Calculated properties

N12 predicts that Sc3Sn2N4 in R-3m has a volume of 15.7 Å³ per atom.
r²SCAN gives NbRu5Al4 in P4/mmm (at 6 GPa) a volume of 13.5 Å³ per atom.
MACE-MPA-0 (machine-learned potential) gives RbUO3Cl in P2_1/m a volume of 22.7 Å³ per atom. In experiments on RbUO3Cl (P21/m), the volume is 20.88 Å³/atom (296 K, diffraction).
HSE12 gives Pb2Cd2S3Te in Amm2 a theoretical lowest direct bandgap of 1.888 eV.
HSE gives PbZn3Te4 in R3m a lattice constant a of 4.387 Å, a unit-cell parameter c of 47.17 Å, a crystallographic density Dx of 5.789 g/cc and an average nearest-neighbour interatomic distance of 2.716 Å.
MACE-MPA-0 (machine-learned potential) predicts that Co5Si in P-3m1 has a heat of formation of -0.14 eV per atom.
SG4 gives CoGe2 in C2/m a density of electronic states g(E) within roughly 0.2 eV on either side of the Fermi level of 0.454 states/eV per atom.
HSE gives Zn4Cu3 in I4/mmm (uniaxial [110] strain of +3%) a density of electronic states g(E) within roughly 0.2 eV on either side of the Fermi level of 0.195 states/eV per atom.
HSEsol gives MgZnInAl2 in I4mm a density of electronic states g(E) within roughly 0.2 eV on either side of the Fermi level of 0.223 states/eV per atom.
HSE gives KIrSe2 in R-3m a theoretical E_gap of 1.93 eV.
GGA-PBEsol predicts that Ru7Pt in P4/mmm has a R at 589 nm of 75.28 % and an index of refraction at 193 nm of 0.767.
PBEsol+D3(BJ) gives Zn6S4SeTe in P3m1 (remark: doubtful: it includes the strain energy of another functional's geometry) a heat of formation of -0.68 eV per atom.